Sb<sub>2</sub>GaN<sub>3</sub> (Cm, monoclinic) / LDA / computed min. direct gap: 0.879 eV
ordered PbZr<sub>0.5</sub>Ti<sub>0.5</sub>O<sub>3</sub> (P4mm, tetragonal) / HSE06 / computed min. direct gap: 4.054 eV
ordered WTe<sub>1.5</sub>S<sub>0.5</sub>, ultrathin sheet / LDA / computed min. direct gap: 1.244 eV
KNbS<sub>2</sub> (P6<sub>3</sub>/mmc, hexagonal) / r²SCAN / computed min. direct gap: 1.383 eV
boron phosphate (BPO<sub>4</sub>) (I222, orthorhombic), +3% [100] uniaxial strain, lateral dimensions fixed / HSE06@PBE / computed min. direct gap: 7.903 eV
ordered In<sub>0.5</sub>Ga<sub>0.5</sub>S (P6<sub>3</sub>mc, hexagonal) / PBE+D3(BJ) / computed min. direct gap: 0.997 eV
K4SnS4 (P-43m) / r²SCAN / computed min. direct gap: 2.438 eV
ordered Si<sub>0.5</sub>Ge<sub>2.5</sub>N<sub>4</sub> (Cc, monoclinic), (001) biaxial strain, ε = -0.8% / r²SCAN / computed min. direct gap: 3.538 eV
cubic BTO (Pm-3m, cubic) / PBE / computed min. direct gap: 1.898 eV [experimental value: band gap 3.41 eV (thermal gap from high-temperature equilibrium conductivity (above 600 C), conductivity minimum vs PO2)]
Ba<sub>2</sub>SnTiO<sub>6</sub> (Fm-3m, cubic), -3% strain applied along the [110] axis / PBE / computed min. direct gap: 2.954 eV
Bi<sub>3</sub>AlO<sub>6</sub> (R3, rhombohedral) / HSE06@PBE / computed min. direct gap: 3.495 eV
In3Ga2AlP6 (Cm), -1% uniaxial strain along [100] / PBE0@PBE / computed min. direct gap: 2.359 eV
Rb<sub>5</sub>PI<sub>2</sub> (P4/mmm, tetragonal), P = 2 GPa / PBE+D3(BJ) / computed min. direct gap: 1.142 eV
tungsten ditelluride (WTe<sub>2</sub>), ultrathin sheet, biaxial in-plane strain ε = +3% / PBE / computed min. direct gap: 0.718 eV
ZrTiO4 (I-4m2), +0.8% biaxial strain in the (001) plane / HSE06 / computed min. direct gap: 3.852 eV [experimental value: unstrained ZrTiO4 (alloy, Pbcn): band gap 3.65 eV (diffuse reflectance at room temperature)]
zinc silicon nitride (ZnSiN<sub>2</sub>) (P3m1, trigonal), P = 3 GPa / GW (G₀W₀@PBE) / computed min. direct gap: 1.861 eV